## Au12Zn5Al2 (No. 12)
DFT (r2SCAN) results
volume: 16.9 Å³/atom

## C20H24Cl6Sn2 (No. 2)
r²SCAN+rVV10 results
volume: 11.4 Å³/atom

## LaIn2Sb (P4/mmm)
r²SCAN+rVV10 results
volume: 27.2 Å³/atom

## Remeika phase Pr3Rh4Sn13
DFT (r2SCAN) results
volume: 23.3 Å³/atom
experiment: volume 22.80 Å³/atom (diffraction)

## ordered Hf0.5Zr4.5In (No. 123)
DFT (r2SCAN) results
volume: 22.7 Å³/atom

## TbZnPO (No. 166)
DFT (r2SCAN) results
volume: 16.5 Å³/atom

## Y4RuIn2 (No. 12)
DFT (r2SCAN) results
volume: 26.9 Å³/atom

## SrAlOsO6 (No. 149)
DFT (r2SCAN) results
volume: 13.1 Å³/atom